First-principles data

Ta₂Si [I4/mcm, tetragonal] by MACE-MPA-0 (machine-learned potential) → V/N 16.2 Å³/atom
Sr2GaSe4 [P21/c] by r²SCAN → V/N 27.9 Å³/atom
YScAl₂N₄ [I4̄m2, tetragonal] by HSE06 → V/N 10.9 Å³/atom
PbVF₆ [R3̄m, rhombohedral] by PBEsol → V/N 12.9 Å³/atom
MgSn₃O₄ [P4mm, tetragonal], at 2 GPa by rev-vdW-DF2 → V/N 16.6 Å³/atom
Hf₂TaSe₆ [R3̄, rhombohedral] by r²SCAN+D3(BJ) → V/N 23.9 Å³/atom
CoIr₃ [Pm3̄m, cubic], -2.4% biaxial strain in the (001) plane by vdW-DF-C09 → V/N 12.9 Å³/atom
Pt₂Pd₂Co₅ [C2/m, monoclinic] by PBEsol → V/N 12.5 Å³/atom
Rb₃Na₃Cd₆AsP₅ [P31m, trigonal] by r²SCAN → V/N 26.1 Å³/atom
SrPbSn₂O₆ [I4̄2m, tetragonal] by r²SCAN → V/N 13.4 Å³/atom
Ba₄PtPd [C2/m, monoclinic] by r²SCAN → V/N 46.4 Å³/atom
Hf₂TiRu [P4/mmm, tetragonal] by r²SCAN → V/N 18.3 Å³/atom
CoRh₃Cu₄Al₈ [Imm2, orthorhombic], +1.5% biaxial strain in the (001) plane by r²SCAN → V/N 13.2 Å³/atom
Mn₂Ru₅RhGa₄ [Cm, monoclinic], +1% biaxial strain in the (010) plane by PBEsol (remark: not the ground state) → V/N 13.3 Å³/atom
CoNi₂ [P3̄m1, trigonal] by WC → V/N 10.4 Å³/atom
Ir₃PtAl₄ [R3̄m, rhombohedral] by PBEsol → V/N 13.7 Å³/atom
CoRuCu₁₀ [Cm, monoclinic], Cm order by PET-OMat-S (machine-learned potential) → V/N 12.0 Å³/atom
La2Zn3Si [Fmmm] by r²SCAN → V/N 22.7 Å³/atom
Al4SiC4 [P63mc], at 4.5 GPa by PET-OMAD-S+D3(BJ) (machine-learned potential) → V/N 10.7 Å³/atom [experiment: Al4SiC4 (P63mc) at ambient pressure: volume 11.20 Å³/atom (298 K, diffraction)]
SnSb₂Se₂Te₂ [Imm2, orthorhombic] by PET-MAD-S 1.6 (machine-learned potential) → V/N 31.6 Å³/atom
Nb₂VN₃ [Cm, monoclinic], +2.4% uniaxial strain along [100] by MACE-MPA-0 (machine-learned potential) → V/N 10.3 Å³/atom
Pt₂Ge₂TeSe [P2₁, monoclinic], -1% uniaxial strain along [010] by HSE06 → V/N 19.3 Å³/atom
Nb3Al2Mo4 [P-3m1], -4.5% uniaxial strain along [1-100] by r²SCAN → V/N 16.1 Å³/atom
NdMgPO [R3̄m, rhombohedral] by PBEsol → V/N 18.3 Å³/atom